[Stillinger-Weber (force field)] Zn2SSe (R3m), +0.8% uniaxial strain parallel to [0001]: mean atomic volume = 21.5 A^3/atom
[DFT-PBEsol] Fe3CoPtNi (P4mm), -1% biaxial strain in the (001) plane: mean atomic volume = 11.7 A^3/atom
[MACE-MPA-0 (machine-learned potential)] La3TaO7 (Cmmm), -1% biaxial strain in the (001) plane: mean atomic volume = 15.3 A^3/atom
[DFT-PBE] SnZnSeTe (P3m1): mean atomic volume = 33.9 A^3/atom
[DFT-PBEsol] Sr2HfTiO6 (I4/m), +1.6% biaxial strain in the (110) plane: mean atomic volume = 12.9 A^3/atom
[DFT-PBE] ZnTe (F-43m), -1.5% uniaxial strain along [110]: mean atomic volume = 29.3 A^3/atom [experiment: unstrained ZnTe (F-43m): volume = 28.22 Å³/atom (diffraction)]
[PET-OMAD-S (machine-learned potential)] CdCu (P4mm): mean atomic volume = 15.4 A^3/atom
[DFT-PBE] Hg2ZnSe3 (I-4m2): mean atomic volume = 28.2 A^3/atom